First-principles data

ZrGa6 (Fm-3m) by r2SCAN => N(E) within ~0.2 eV of EF 0.432 states/eV per atom
Sc6In2CN (P4/mmm), +2.25% shear, axes [110] and [001] by PBEsol => N(E) within ~0.2 eV of EF 0.377 states/eV per atom, E_strained − E_unstrained 2.424 meV/atom, shear stress σs 1.946 GPa
Pt3Cu4 (R3m) by TPSS => N(E) within ~0.2 eV of EF 0.494 states/eV per atom
Heusler MnCo2Si by LDA => N(E) within ~0.2 eV of EF 0.416 states/eV per atom, ⟨vF⟩ 3.991 10⁵ m/s, spin polarisation of the electronic states near the Fermi level 41.13 %, maximum local spin moment 2.756 μ_B; vs experiment: ordered moment 3.6 μB (L21, for Mn)
BaCu2P2 (P4/nmm) by PBEsol => N(E) within ~0.2 eV of EF 0.378 states/eV per atom
KMnAs (P4/nmm) by rev-vdW-DF2 (remark: not the ground state) => N(E) within ~0.2 eV of EF 0.729 states/eV per atom, spin polarisation of the electronic states near the Fermi level -30.79 %, maximum local spin moment 1.911 μ_B; vs experiment: ordered moment 4.03 μB (powder, for Mn, 14 K, neutron diffraction)
Ge2MnTe4 (R-3m) by mBEEF => N(E) within ~0.2 eV of EF 0.421 states/eV per atom, spin polarisation of the electronic states near the Fermi level 59.40 %, maximum local spin moment 3.956 μ_B
MnAl (Pm-3m), -0.75% uniaxial strain along [111] by LDA => N(E) within ~0.2 eV of EF 1.113 states/eV per atom, ⟨vF⟩ 2.680 10⁵ m/s, spin polarisation of the electronic states near the Fermi level -82.10 %, maximum local spin moment 1.717 μ_B, E_strained − E_unstrained 0.627 meV/atom, uniaxial normal stress (compression negative) -2.289 GPa; vs experiment: unstrained MnAl (τ, P4/mmm): ordered moment 1.94 μB (for Mn)
titanium digermanide (P6222) by LAK => N(E) within ~0.2 eV of EF 0.422 states/eV per atom
Ga2As2Se3Te3 (P2/m) by PBEsol => N(E) within ~0.2 eV of EF 0.315 states/eV per atom
Rh3IrAl4 (P4/mmm), at 5 GPa by WC => N(E) within ~0.2 eV of EF 0.287 states/eV per atom
La2MnAlO6 (P4/mmm) by LDA => N(E) within ~0.2 eV of EF 0.169 states/eV per atom, spin polarisation of the electronic states near the Fermi level 97.93 %, maximum local spin moment 3.727 μ_B
Pb2In2S3Po2 (P-3m1), (0001)-plane biaxial strain: +2.4% by optB88-vdW => N(E) within ~0.2 eV of EF 0.060 states/eV per atom
HfMgTi2P2 (I4mm) by revTPSS (remark: doubtful: the average over energy may be far from the value at the Fermi level itself, and can even change the other way) => N(E) within ~0.2 eV of EF 0.895 states/eV per atom
LaAgGe2Al (I-4m2) by WC => N(E) within ~0.2 eV of EF 0.367 states/eV per atom
Ti2Ru7 (Fmmm) by HSE12s => N(E) within ~0.2 eV of EF 0.798 states/eV per atom